Calculated properties

Ba2MgSn6(11-20) surface (P-3m1, No. 164) (10.4 Å thick film) was studied in MACE-MPA-0 (machine-learned potential), where its specific surface energy equals 0.45 J/m2. Within vdW-DF3-opt2, a neutral Al-on-Ru antisite (Al_Ru) (next to 9 Al, 4 Cu and 1 Ru) in Ru3CuAl6 (Amm2, No. 38) (30-atom supercell, referenced to the pure elements) (remark: doubtful: it includes the strain energy of another functional's geometry) is found to have a defect formation enthalpy ΔH_f of 1.58 eV. Within TASK, the (001) surface of SiN2 (Pa-3) (4.4 Å film) is found to have a spectral absorptance of the suspended film at a wavelength of 589 nm of 0.000 % and a spectral absorptance of the suspended film at a wavelength of 193 nm of 3.663 %. Within PET-OMat-S (machine-learned potential), Nb2Ir2In (P4/mbm) is found to have a bulk elastic modulus of 194 GPa. Rb2CdNiF6 (Fm-3m, No. 225) was studied in LDA+U (remark: not the ground state), where its max. atomic spin moment m_s equals 1.769 μ_B. The neutral Ga vacancy (V_Ga) (next to 6 Cu) in Hf2NiCu3Ga2 (P3m1, No. 156) (32-atom supercell) was studied in DFT-PBEsol, where its DOS within ~0.4 eV of E_F equals 0.492 states/eV per atom. The neutral Rh vacancy (V_Rh) in BaRhPtIn2 (P4/nmm, No. 129) (30-atom supercell, referenced to the pure elements) was studied in r2SCAN+SOC (remark: doubtful: it includes the strain energy of another functional's geometry), where its defect formation enthalpy ΔH_f equals 0.69 eV. Within DFT (r2SCAN), the (10-10) surface of CaIr2RhAl4 (R-3m) (6.1 Å film) is found to have a work function φ of 3.05 eV. A neutral Cu interstitial (Cu_i) in CaCuAl (I4/mmm, No. 139) (30-atom supercell, referenced to the pure elements) was studied in MS-PBEl (remark: doubtful: it includes the strain energy of another functional's geometry), where its defect formation enthalpy ΔH_f equals 0.92 eV. In experiments on undoped RbCdCO3F (P-6c2), the band gap is 5.35 eV (optical absorption edge). Within OFR2, a Na-on-Rb substitution (Na_Rb) in RbCdCO3F (P-6c2, No. 188) (on 1 of 6 sublattice sites) is found to have a theoretical largest gap near E_F of 3.054 eV and a theoretical gap between the highest occupied and lowest unoccupied levels of 3.054 eV. Nb12Ga6BC5 (P-31m, No. 162) was studied in optB86b-vdW, where its DOS within ~0.4 eV of E_F equals 0.404 states/eV per atom. Within DFT-PBEsol, a Cl-on-S substitution (Cl_S) in Hf4SeS (P-6m2, No. 187) (on 1 of 4 sublattice sites) is found to have a substitutional energy of 1.76 eV. The (001) surface of TlI3 (Pnma) (9.6 Å film) was studied in DFT (r2SCAN), where its ionization potential (IP) equals 6.44 eV. Within HSE06+D3(BJ), the neutral Ta vacancy (V_Ta) (site 1 of 2) in Hf3Ta2S5Se5 (P3m1, No. 156) (45-atom supercell) is found to have a DOS within ~0.4 eV of E_F of 0.173 states/eV per atom. Within rVV10, CrPS3Te (C2/m, No. 12) is found to have a lowest zone-centre optic mode frequency (negative when imaginary) of 60.55 cm-1. A sheet of Ga2TeS (P-3m1) (2 layers) was studied in TM, where its average electron effective mass equals 0.19 m₀.